With r²SCAN, we obtain for the Sr-Ag-Bi compound SrAg5Bi3 (No. 11) (spin polarisation off) an average volume per atom of 25 A^3/atom.
With r²SCAN, we obtain for Fe6GeSi (No. 123) an average volume per atom of 12 A^3/atom.
Calculations on Zn3SnSe5 (P21) with r²SCAN+rVV10 yield an average volume per atom of 25 A^3/atom.
Calculations on titanium oxide (Ti5O8) (No. 146) with r²SCAN+U yield an average volume per atom of 11 A^3/atom.
Calculations on RhSbS3 (Pnma) with r²SCAN yield an average volume per atom of 20 A^3/atom.
Calculations on the Co-Pd-Ga compound CoPdGa3 (No. 156) with r²SCAN yield an average volume per atom of 15 A^3/atom.
With r²SCAN+rVV10, we obtain for mercury zinc telluride (Hg2Zn3Te5) (No. 5) an average volume per atom of 31 A^3/atom.
With r²SCAN, we obtain for In2O (indium suboxide) (No. 129) an average volume per atom of 21 A^3/atom.
With r²SCAN+U, we obtain for CuMn(CO3)2 (P21/c) an average volume per atom of 10 A^3/atom.
With r²SCAN+U, we obtain for Cu4VO4 (P-1) an average volume per atom of 11 A^3/atom.
With r²SCAN, we obtain for MgNb (C2/m) (no spin) an average volume per atom of 20 A^3/atom.
Calculations on the Mn-Fe compound Mn3Fe4 (No. 139) with r²SCAN yield an average volume per atom of 13 A^3/atom.
Calculations on the V-Ni-Cu compound V2NiCu (No. 11) with r²SCAN yield an average volume per atom of 12 A^3/atom.
Calculations on shandite-type Ni3Tl2S2 with r²SCAN yield an average volume per atom of 17 A^3/atom.
With r²SCAN, we obtain for Ba2HfReO6 (Fm-3m) an average volume per atom of 14 A^3/atom.
With r²SCAN, we obtain for Cd2BeO3 (Pca21) an average volume per atom of 11 A^3/atom.
Calculations on YFeScCrN4 (No. 12) with r²SCAN yield an average volume per atom of 11 A^3/atom.
With r²SCAN+rVV10, we obtain for SrAg2F4 (I4/mmm) an average volume per atom of 14 A^3/atom.
With r²SCAN+U, we obtain for zinc titanium oxide (Zn4TiO5) (No. 6) an average volume per atom of 12 A^3/atom.
When CuNbO3 (C2/m) is measured, the volume is 13.54 Å³/atom (diffraction). Calculations on CuNbO3 (P2) (no spin) with r²SCAN yield an average volume per atom of 14 A^3/atom.
Calculations on mu-Nb6Co7 (R-3m) with r²SCAN yield an average volume per atom of 14 A^3/atom.
With r²SCAN+rVV10, we obtain for beryllium tin nitride (BeSn2N2) (No. 6) an average volume per atom of 14 A^3/atom.
Calculations on ZnSi2O5 (No. 4) with r²SCAN yield an average volume per atom of 13 A^3/atom.
Calculations on VMnB2 (Amm2) with r²SCAN yield an average volume per atom of 9 A^3/atom.